formula  space group  system  functional  average volume per atom [Å³ per atom]  measured
HfTiSbP  P-3m1, No. 164  P3m1 atomic arrangement with 10% mixed pairs  SevenNet-l3i5 (machine-learned potential)  19.5  -
cryolite-type Na3LuF6  P21/c  -  PBE  14.8  -
LiS  P63/mmc  -  BLYP  17.5  -
LaCuOSe  P4/nmm, No. 129  +1% biaxial strain parallel to (001)  PET-OMAD-S (machine-learned potential)  17.7  unstrained LaCuOSe (P4/nmm): volume 18.19 Å³/atom (diffraction)
CoCuAl₂  P4/mmm, No. 123  uniaxial [100] strain of +0.75%  SevenNet-0 (machine-learned potential)  12.6  -
Hg6ZnS7  I-4m2  -  Stillinger-Weber (force field)  24.3  -
GaAlP2  P-4m2  +1.5% uniaxial strain along [100]  PBE  21.1  -
ZrZn₂Ga  P4/mmm, No. 123  -  PBE  16.9  -
SiO2  P6222  at 10 GPa  TPSS  13.1  SiO2 (P6222) at ambient pressure: volume 13.23 Å³/atom (diffraction)
Cd₃MgCu₂O₆  P31m, No. 157  -  PET-OMat-S (machine-learned potential)  14.4  -
CaZrNi₄Ge₄  C2/m, No. 12  +0.5% biaxial strain parallel to (100)  PBEsol  15.3  -
Ta₂Si₃Ge  Amm2, No. 38  -  PBEsol  14.8  -